Computed values

Experiment gives CuO (C2/c) a volume of 10.13 Å³/atom (diffraction). We ran GGA-PBEsol on cupric oxide (P6$_3$mc, No. 186) and found that its atomic volume is 11.0 A^3/atom.
Measurements on ZnTe (F-43m) find a volume of 28.08 Å³/atom (diffraction). We ran WC on rock-salt zinc telluride and found that its atomic volume is 22.5 A^3/atom.